- LuScRh2 in Fm-3m: DFT (r2SCAN) computed energy band gap 0.00 eV
- NaGaTe2 in I4/mcm: hybrid DFT (HSE06) computed energy band gap 0.86 eV
- CsVNF3 in R3m, rhombohedral: hybrid DFT (HSE06) computed energy band gap 5.44 eV
- Cs4Au2BiP in Amm2, orthorhombic: hybrid DFT (HSE06) computed energy band gap 1.52 eV
- NaPbF3 in R3c, rhombohedral: hybrid DFT (HSE06) computed energy band gap 5.73 eV
- rocksalt HgSe: r2SCAN+rVV10 computed energy band gap 0.00 eV; vs expt.: HgSe (F-43m): band gap 0.0 eV (zero-gap material)
- K2NaAs in Cmcm, orthorhombic: hybrid DFT (HSE06) computed energy band gap 0.65 eV
- Ca2SeS in R-3m, rhombohedral: DD-RSH-CAM with spin-orbit coupling computed energy band gap 3.69 eV
- CsIClF in R3m, rhombohedral: hybrid DFT (HSE06) computed energy band gap 3.76 eV
- Ge2Cl3F in Cm, monoclinic: hybrid DFT (HSE06) computed energy band gap 2.07 eV
- NaVO3 in R3c, rhombohedral: DFT (r2SCAN) computed energy band gap 2.43 eV; vs expt.: NaVO3 (C2/c): band gap 3.1 eV (powder, 295 K, diffuse reflectance)
- defect chalcopyrite CdGa2Te4: GW (G0W0 from r2SCAN) computed energy band gap 2.28 eV
- LiTiNiIn in F-43m, cubic: DFT (r2SCAN) computed energy band gap 0.67 eV
- NiHfS2Br2 in R-3m: r2SCAN+rVV10 computed energy band gap 1.48 eV
- Au3TeI in P2_1/m, monoclinic: r2SCAN+rVV10 computed energy band gap 0.38 eV
- HfO2 in C2/m, monoclinic: hybrid DFT (HSE06) computed energy band gap 6.59 eV; vs expt.: HfO2 (phase not stated): band gap 5.68 eV (approximate value)
- LuTe in P-6m2: DFT (r2SCAN) computed energy band gap 0.00 eV
- Cs2Te3 in Cmc2_1, orthorhombic: hybrid DFT (HSE06) computed energy band gap 1.21 eV
- BaMgTe2 in R-3m, rhombohedral: G0W0 with spin-orbit coupling computed energy band gap 2.49 eV
- YCCl in P2_1/c, monoclinic: r2SCAN+rVV10 computed energy band gap 0.00 eV; vs expt.: YCCl (C2/m): band gap 0 eV (a metal, no gap)
- ScRh4Be6 in P-6m2: DFT (r2SCAN) computed energy band gap 0.00 eV
- Ba2CaO2I2 in I4/mmm, tetragonal: hybrid DFT (HSE06) computed energy band gap 4.40 eV
- CaZr(BO3)2 in R-3c, rhombohedral: hybrid DFT (HSE06) computed energy band gap 6.33 eV
- CsLiWO4 in F-43m, cubic: GW (G0W0 from r2SCAN) computed energy band gap 7.17 eV
- KAgTeO3 in R3c, rhombohedral: r2SCAN+rVV10 computed energy band gap 2.93 eV
- CaSnP2S6 in Pc, monoclinic: r2SCAN+rVV10 computed energy band gap 2.09 eV
- Ba2CaMoO6 in Fm-3m, cubic: hybrid DFT (HSE06) computed energy band gap 3.48 eV
- Ba2OIF in Cmme, orthorhombic: hybrid DFT (HSE06) computed energy band gap 4.73 eV
- Ba2NF in R-3m, rhombohedral: hybrid DFT (HSE06) computed energy band gap 1.91 eV
- CsGaI4 in I222, orthorhombic: r2SCAN+rVV10 computed energy band gap 2.91 eV
- Mn2Co3Ge in R-3m: DFT (r2SCAN) computed energy band gap 0.00 eV
- RuSeS in P2_13, cubic: hybrid DFT (HSE06) computed energy band gap 1.44 eV